formula	symmetry	system	theory	remark	result	lab value
InGaN2	P3m1	-	PBEsol on HSE06 bands + spin-orbit coupling	-	isotropically averaged electron mobility μe at room temperature 1705 cm²/(V s); ab-plane electron mobility μe at room temperature 1603 cm²/(V s); c-axis electron mobility μn (300 K) 1909 cm²/(V s); mean mobility of electrons parallel to the strained plane at room temperature 1603 cm²/(V s); electron drift mobility at room temperature, perpendicular to the strain plane 1909 cm²/(V s); isotropically averaged hole mobility (T = 300 K) 48.36 cm²/(V s)	-
2H-SnS2	P-3m1, #164	-1.6% equibiaxial strain in (0001)	PBEsol on HSE06 bands + spin-orbit coupling	-	isotropically averaged electron mobility μe at room temperature 73.79 cm²/(V s); mean mobility of electrons parallel to the strained plane at room temperature 80.95 cm²/(V s); electron drift mobility at room temperature, perpendicular to the strain plane 59.48 cm²/(V s); isotropically averaged hole mobility (T = 300 K) 19.00 cm²/(V s); mean in-plane hole mobility at room temperature (plane of strain) 22.17 cm²/(V s); out-of-plane hole mobility at room temperature (normal to the strain plane) 12.66 cm²/(V s)	unstrained SnS2 (P-3m1): electron mobility 51.5 cm²/(V s) (295 K, Hall mobility, highest value in a review's table)
cubic BAs	-	+0.75% equibiaxial strain in (001)	PBEsol on HSE06 bands + spin-orbit coupling	-	isotropically averaged electron mobility μe at room temperature 2006 cm²/(V s); mean mobility of electrons parallel to the strained plane at room temperature 2786 cm²/(V s); electron drift mobility at room temperature, perpendicular to the strain plane 446.2 cm²/(V s); isotropically averaged hole mobility (T = 300 K) 3792 cm²/(V s); mean in-plane hole mobility at room temperature (plane of strain) 3936 cm²/(V s); out-of-plane hole mobility at room temperature (normal to the strain plane) 3502 cm²/(V s)	-
TiSiC2	R3m, #160	-0.75% equibiaxial strain in (0001)	PBEsol on HSE06 bands + spin-orbit coupling	doubtful	isotropically averaged electron mobility μe at room temperature 59.10 cm²/(V s); mean mobility of electrons parallel to the strained plane at room temperature 62.13 cm²/(V s); electron drift mobility at room temperature, perpendicular to the strain plane 53.03 cm²/(V s)	-
antifluorite Li2Se	Fm-3m, #225	at 6 GPa	PBEsol on HSE06 bands + spin-orbit coupling	-	isotropically averaged electron mobility μe at room temperature 222.6 cm²/(V s); isotropically averaged hole mobility (T = 300 K) 57.98 cm²/(V s)	-
rubidium scandium sulfide RbScS2	R-3m, #166	-	PBEsol on HSE06 bands + spin-orbit coupling	-	isotropically averaged electron mobility μe at room temperature 36.93 cm²/(V s); ab-plane electron mobility μe at room temperature 41.39 cm²/(V s); c-axis electron mobility μn (300 K) 28.01 cm²/(V s)	-
wurtzite BN	-	-0.8% equibiaxial strain in (11-20)	PBEsol on HSE06 bands + spin-orbit coupling	-	isotropically averaged electron mobility μe at room temperature 2993 cm²/(V s); mean mobility of electrons parallel to the strained plane at room temperature 3189 cm²/(V s); electron drift mobility at room temperature, perpendicular to the strain plane 2601 cm²/(V s); isotropically averaged hole mobility (T = 300 K) 752.9 cm²/(V s); mean in-plane hole mobility at room temperature (plane of strain) 858.0 cm²/(V s); out-of-plane hole mobility at room temperature (normal to the strain plane) 542.7 cm²/(V s)	BN (cubic, F-43m): hole mobility 500 cm²/(V s) (300 K, p-type, acceptor concentration 5e18 cm-3); unstrained BN (cubic, F-43m): electron mobility 200 cm²/(V s) (300 K)
AlB3N4	P-43m	+3.38% shear strain between [110] and [001]	PBEsol on HSE06 bands + spin-orbit coupling	-	isotropically averaged electron mobility μe at room temperature 730.3 cm²/(V s); isotropically averaged hole mobility (T = 300 K) 231.1 cm²/(V s)	-
zinc-blende GaP	F-43m	at 0.5 GPa	PBEsol on HSE06 bands + spin-orbit coupling	-	isotropically averaged electron mobility μe at room temperature 282.9 cm²/(V s); isotropically averaged hole mobility (T = 300 K) 246.7 cm²/(V s)	GaP (F-43m) at ambient pressure: hole mobility 150 cm²/(V s) (298 K); GaP (zincblende, F-43m): electron mobility 200 cm²/(V s) (300 K, donor density about 1e15 cm-3)
NaInSe2	R-3m	at 4 GPa	PBEsol on HSE06 bands + spin-orbit coupling	-	isotropically averaged electron mobility μe at room temperature 105.4 cm²/(V s); ab-plane electron mobility μe at room temperature 112.0 cm²/(V s); c-axis electron mobility μn (300 K) 92.18 cm²/(V s); isotropically averaged hole mobility (T = 300 K) 16.47 cm²/(V s); basal-plane hole mobility at room temperature 22.31 cm²/(V s); μh (∥ c, 300 K) 4.787 cm²/(V s)	-
wurtzite ZnSe	P63mc	-	PBEsol on HSE06 bands + spin-orbit coupling	-	isotropically averaged electron mobility μe at room temperature 783.7 cm²/(V s); ab-plane electron mobility μe at room temperature 765.0 cm²/(V s); c-axis electron mobility μn (300 K) 821.3 cm²/(V s); isotropically averaged hole mobility (T = 300 K) 70.69 cm²/(V s); basal-plane hole mobility at room temperature 83.00 cm²/(V s); μh (∥ c, 300 K) 46.09 cm²/(V s)	ZnSe (F-43m): electron mobility 600 cm²/(V s) (295 K), hole mobility 28 cm²/(V s) (298 K), hole mobility 28 cm²/(V s) (300 K, undoped)
T2-MgAl2C2	P-3m1	-1.6% biaxial strain in the (11-20) plane	PBEsol on HSE06 bands + spin-orbit coupling	-	isotropically averaged electron mobility μe at room temperature 263.4 cm²/(V s); mean mobility of electrons parallel to the strained plane at room temperature 201.2 cm²/(V s); electron drift mobility at room temperature, perpendicular to the strain plane 387.7 cm²/(V s); isotropically averaged hole mobility (T = 300 K) 64.92 cm²/(V s); mean in-plane hole mobility at room temperature (plane of strain) 86.52 cm²/(V s); out-of-plane hole mobility at room temperature (normal to the strain plane) 21.70 cm²/(V s)	-